Computed values

Tl3ClBr2 [P-6m2] by GGA-PBE => hole mass (harmonic mean over directions) 0.345 m_e
MgZn5O6 [Cm], +1.6% biaxial strain in the (001) plane by SevenNet-l3i5 (machine-learned potential) => energy relative to the unstrained cell 3.196 meV/atom, mean in-plane stress, positive in tension 2.569 GPa
GaS, sheet by GGA-PBEsol => ionization energy 6.31 eV
orthorhombic MoO6S [No. 31], under 1 GPa pressure by rev-vdW-DF2 => longest distance from Mo to its first shell of neighbours 1.863 Å, change in volume -4.125 %
AgCu2Al6 [P2/m] by MS2 => density of states within about 0.2 eV of the Fermi level 0.261 states/eV per atom
tetragonal NbO6Sr2Ti [No. 123], (001) in-plane biaxial strain of -0.5% by SevenNet-l3i5 (machine-learned potential) => volume 12.9 Å³/atom
monoclinic ordered MoS1.25Se0.75 [No. 6], 50% unlike-species pairs, Pm ordering by PBE+D3(BJ) => volume 18.2 Å³/atom
monoclinic AlN3Sc2 [No. 12], -4.5% [100] uniaxial strain by PET-MAD-S 1.6+D3(BJ) (machine-learned potential) => volume 9.9 Å³/atom
Hf3Zr2O10 [I4/mmm] by r²SCAN => mean electron effective mass 1.05 m_e
cubic Ni2SiZn [No. 225] by GGA-PBEsol => density of states within about 0.2 eV of the Fermi level 0.431 states/eV per atom, mean Fermi velocity 6.948 10⁵ m/s, shear modulus (Hill average) 49.62 GPa, Young's modulus (Hill average) 137.4 GPa, elastic constant C11 223.1 GPa, elastic constant C12 186.9 GPa
PbGeSiO6 [P2] by GGA-PBE => calculated smallest direct gap 1.614 eV
monoclinic LuO4Ta [No. 7] by r2SCAN+rVV10 => volume 12.0 Å³/atom; vs measured: LuO4Ta (P2/c): volume 11.92 Å³/atom (diffraction)
monoclinic ordered Sn0.5Si0.5O2 [No. 3], +1.5% axial strain along [010] at fixed cross-section by GGA-PBEsol => mean electron effective mass 0.49 m_e
tetragonal AlMn3 [No. 139] by GGA-PBEsol => lattice constant a 3.752 Å, lattice constant c 6.799 Å, density 6.655 g/cm³, mean distance to the nearest neighbour 2.532 Å, shortest distance from Al to its first shell of neighbours 2.532 Å, longest distance from Al to its first shell of neighbours 2.653 Å
rhombohedral BNbSi2 [No. 160], (0001) in-plane biaxial strain of +1.5% by PET-OMAD-S (machine-learned potential) => volume 13.6 Å³/atom
rhombohedral ordered HgS0.5Se0.5 [No. 160] by HSE => calculated band gap 0.00 eV